{"formula": "BaCa3O4", "sg": "Cmmm", "xc": "vdW-DF2", "formation enthalpy [eV/atom]": -3.3}
{"formula": "triclinic C7H11NO5", "sg": "P-1", "case": "uniaxial strain ε = -1% along [010]", "xc": "HSE06+D3(BJ)", "calculated E_g [eV]": 3.9}
{"formula": "Si8Ge3C3Sn2", "sg": "Pm", "case": "at 3 GPa", "xc": "DFT (r2SCAN)", "lattice parameter a [Å]": 6.395, "length of lattice vector b [Å]": 3.620, "unit cell dimension c [Å]": 12.21, "volumetric mass density [g/cm3]": 4.266, "⟨d_NN⟩ [Å]": 2.125, "minimum distance from Sn to its nearest neighbors [Å]": 2.186}
{"formula": "monoclinic AlAs2Ga4N3", "sg": "Cm", "xc": "DFT (r2SCAN)", "mean atomic volume [Å³/atom]": 15}
{"formula": "orthorhombic Ca3OSi", "sg": "Imma", "case": "uniaxial strain ε = -1% along [010]", "xc": "Hartree-Fock", "calculated E_g^dir [eV]": 5.241, "observed": "unstrained Ca3OSi (Imma): band gap = 0.87 eV (powder, diffuse reflectance)"}
{"formula": "hexagonal BrN3O3Ru", "sg": "P63mc", "xc": "EV93", "remark": "doubtful", "mean electronic dielectric constant ε_∞": 3.156, "directionally averaged long-wavelength refractive index": 1.776}
{"formula": "BaCu2S2", "sg": "I4/mmm", "xc": "vdW-DF-cx", "mean atomic volume [Å³/atom]": 19, "observed": "BaCu2S2 (Pnma): volume = 19.67 Å³/atom (diffraction)"}
{"formula": "SrAg3Al2", "sg": "P6/mmm", "case": "-1.5% uniaxial strain along [0001]", "xc": "r2SCAN+rVV10", "mean atomic volume [Å³/atom]": 20}
{"formula": "wurtzite CdTe", "case": "shear strain of +4.5% between the [0001] and [11-20] directions", "xc": "r2SCANh", "calculated E_g^dir [eV]": 1.625, "observed": "CdTe (P63mc): band gap = 1.47 eV (film, UV-Vis absorption)"}
{"formula": "rhombohedral Br6OsTl", "sg": "R-3m", "case": "+1.5% strain along the [11-20] axis, no transverse cell relaxation", "xc": "DFT (PBEsol)", "net magnetization [μB per atom]": 0.0}
{"formula": "Pd6In2BiSb", "sg": "P-6m2", "xc": "MACE-MPA-0 (machine-learned potential)", "elastic stiffness c44 [GPa]": 17.18, "ν_H": 0.431}
{"formula": "Al3Cu2Co2", "sg": "C2/m", "xc": "DFT (LDA)", "density of states N(E) averaged over approximately E_F ± 0.2 eV [states/eV per atom]": 0.641}